formula & symmetry & system & method & remark & result & expt. \\
\hline
Pb$_{2}$TiVO$_{6}$ & No. 123 & - & LDA+U & - & net spin moment 0.1 μ_B/atom & - \\
Ti$_{2}$VMoN$_{2}$ & No. 44 & uniaxially strained by +2% along [010] & DFT-LDA & - & mean density of states in a window of roughly ±0.2 eV centred on E$_{F}$ 0.709 states/eV per atom; energy relative to the unstrained structure 5.167 meV/atom; uniaxial stress (+ tensile, − compressive) 7.605 GPa & - \\
RbLuS2 & R-3m & - & revPBE+D3(BJ) & - & theoretical energy band gap 2.3 eV & RbLuS2 (R-3m): optical gap 4.0 eV (at room temperature, from photoluminescence excitation spectra, on an Eu-doped single crystal) \\
Cd3SSeTe & No. 156 & biaxial ε_∥ = +3%, (0001) plane & r²SCAN & - & lattice parameter along the a axis 4.507 Å; lattice parameter c 10.48 Å; mass density 5.189 g/cc; average nearest-neighbor distance ⟨d$_{NN}$⟩ 2.657 Å; min. Se–1NN distance 2.665 Å; longest Se bond length in the first coordination shell 2.712 Å & - \\
Ni3Si & Pm-3m & - & r²SCAN & without LO-TO splitting & highest-frequency Γ mode without LO–TO splitting 339 cm-1 & - \\
α-beryllium dichloride & No. 72 & - & PBE+D3(BJ) & doubtful & orientationally averaged effective hole mass (harmonic average) 3.104 m₀ & - \\
V3MoO6 & R3 & -1.2% uniaxial strain along [0001] & GGA-PBE & doubtful & average strain perpendicular to the loading direction 0.571 % & - \\
ZrWN$_{2}$ & No. 166 & - & PET-OMat-S (machine-learned potential) & - & formation energy per atom -0.9 eV/atom & - \\
PbO & - & sheet, +2% uniaxial strain along a shortest lattice vector, other dimensions held & SevenNet-0+D3(BJ) (machine-learned potential) & - & energy relative to the unstrained structure 2.024 meV/atom; uniaxial stress (tension positive) 0.965 N/m & - \\
MnZnO3 & R32 & - & AM05 & - & net spin moment 0.0 μ_B/atom & - \\
TiMoSi$_{2}$ & No. 31 & strained +1.5% in shear between [001] and [100] & GGA-PBEsol & - & average nearest-neighbor distance ⟨d$_{NN}$⟩ 2.496 Å; min. Ti–1NN distance 2.536 Å; longest Ti bond length in the first coordination shell 2.661 Å & - \\
Mn$_{6}$SnGeC$_{2}$ & No. 123 & - & PW91 & doubtful: the average over energy may be far from the value at the Fermi level itself, and can even change the other way & mean density of states in a window of roughly ±0.2 eV centred on E$_{F}$ 0.765 states/eV per atom; spin polarization near E$_{F}$ -39.09 % & - \\